Calculated properties

When neutral interstitial O in ordered Sn₀.₅Si₀.₅O₂ (Cmmm) (24-atom supercell) is calculated with DFT-PBEsol, the largest displacement of a host atom is 0.711 Å. When the Ba2 La1 Nb1 O6 (010) surface (C2/m) (thickness t = 9.1 Å) is calculated with DFT-PBEsol, the ionisation energy is 5.0 eV. We ran DFT-PBEsol on the ferroelectric lithium tantalate (11-20) surface (R3c) (thickness t = 7.7 Å) and found that its γ_surf is 1.5 J m⁻². When As3 Ga1 In3 P1 (Pmm2) is calculated with PET-OMAD-S (machine-learned potential), the cell volume per atom is 26 Å3/atom. We ran DFT-PBEsol on neutral Te on the Pb site in rock-salt lead telluride (Te-rich limit, 32-atom supercell) and found that its formation energy E_f is 0.8 eV. When the neutral Mo vacancy in Mo1 Nb1 S2 Se2 (P-6m2) (24-atom supercell) is calculated with DFT-r2SCAN, the DOS near EF (about ±0.4 eV) is 0.670 states/eV per atom. We ran PBE+D3(BJ) on S4 W1 Zr1 (P-6m2) (remark: doubtful) and found that its DOS near EF (about ±0.4 eV) is 0.183 states/eV per atom. When Al1 Ga9 In2 N12 (Cm) is calculated with SevenNet-0 (machine-learned potential), the formation enthalpy is -0.5 eV atom⁻¹. We ran HSE06@PBE on a 2D slab of Sb₂S₃ (antimony trisulfide) (C2/m) (1-layer-thick film) and found that its calculated direct gap Eg,dir is 1.935 eV. Experiment gives bulk Sb2S3 (Pnma) a smallest direct gap of 1.72 eV (single crystal, direct, optical absorption). We ran PET-OMat-S (machine-learned potential) on a neutral In interstitial in zinc-blende InP (F-43m) (32-atom cell, P-rich) and found that its formation energy E_f is 3.3 eV. When the body-centered cubic molybdenum (111) surface (thickness t = 6.3 Å) is calculated with DFT-PBE, the electron work function is 3.9 eV. When the (111) surface of Mo (Im-3m) is measured, the work function is 4.4 eV (single crystal, (111) face, thermionic emission). We ran r2SCAN+rVV10 on a 2D slab of 6R-lead iodide (N = 2 layers) and found that its E_vac − E_CBM is 3.7 eV. We ran DFT-PBEsol on the ordered Ge₁.₅Si₁.₅C (11-20) surface (P3m1) (thickness t = 8.4 Å) and found that its DOS near EF (about ±0.2 eV) is 0.272 states/eV per atom. When the zinc-blende aluminum nitride (110) surface (thickness t = 6.2 Å) is calculated with DFT-PBEsol, the E_vac − E_CBM is 3.3 eV. Measurements on AlN (wurtzite, P63mc) find an electron affinity of 1.9 eV (298 K). When a sheet of SnBiSbTe4 (C2/m) (2 layers) is calculated with DFT-r2SCAN, the E_vac − E_CBM is 4.3 eV. When the neutral P vacancy (site 1 of 5) in Al2 Ga1 In2 P5 (Cm) (vs. pure elements, 30 atoms/cell) is calculated with PET-OMat-S (machine-learned potential), the formation energy E_f is 2.0 eV. When a sheet of Al2SeS (R3m) (4 layers) is calculated with HSE06@PBE (remark: doubtful), the ionisation energy is 5.9 eV. When neutral interstitial N in C1 N2 Zr3 (P-1) (vs. pure elements, 24 atoms/cell) is calculated with PET-MAD-S 1.6 (machine-learned potential), the formation energy E_f is 2.2 eV. We ran PET-MAD-S 1.6 (machine-learned potential) on Cs2S3 (Cmc21) and found that its formation enthalpy is -1.0 eV atom⁻¹. We ran r2SCAN+SOC on Zn substituting for Li in LiAg3 (P63/mmc) (under +3% of biaxial strain in the (0001) plane, 25% Zn) (remark: doubtful) and found that its DOS near EF (about ±0.4 eV) is 0.246 states/eV per atom. We ran DFT-r2SCAN on Ta substituting for Hf in C15 HfV2 (Fd-3m) (1 in 8) and found that its DOS near EF (about ±0.4 eV) is 2.003 states/eV per atom. When the ordered MgS₀.₂₅Se₀.₇₅ (11-20) surface (P-6m2) (thickness t = 4.5 Å) is calculated with HSE06@PBE, the calculated direct gap Eg,dir is 3.485 eV. We ran DFT-PBE on the neutral Te vacancy in Pb1 S1 Sn1 Te1 (R3m) (28-atom supercell) (remark: doubtful) and found that its total magnetic moment per cell is 0.242 μB and its largest atomic spin magnetic moment is 0.010 μB. When the Nb1 Ru2 Ti1 (110) surface (P4/mmm) (thickness t = 4.3 Å) is calculated with DFT-PBE, the electron work function is 4.0 eV.